Calculated properties

Formula	Symmetry	Method	Result	experiment
As3 Ba2 Ta1	Pnma	hybrid DFT (HSE06)	calculated band gap 1.30 eV	-
Ba1 Hg1 S2	Pmc2₁	DFT (r2SCAN)	rigidity modulus 16 GPa; Young's modulus E 42 GPa	-
Li2SrGeS4	I-42m	QSGW with the vertex	bandgap Eg (QSGW + vertex) 4.27 eV; minimum direct band gap from QSGW with vertex corrections 4.27 eV	band gap = 3.75 eV (powder, optical absorption edge)
N8 Ta3 Ti2 W2(0001) surface	P6̄m2	DFT (r2SCAN)	workfunction 6.87 eV	-
Cu2 N2 Se2 Th1 Zr1	Pmma	hybrid DFT (HSE06)	ΔHf -1.28 eV atom⁻¹	-
Ba3 Br1 Ca4 Cl1 H12(112̄0) surface	P6̄	DFT (r2SCAN)	surface energy 0.42 J/m2	-
Fe14 Sb1 Sn9	Amm2	DFT (r2SCAN)	ΔHf 0.18 eV atom⁻¹	-
Ag1 Li3 Se8 Y4	R3̄m	DFT (r2SCAN)	atomic volume 23.5 A^3/atom	-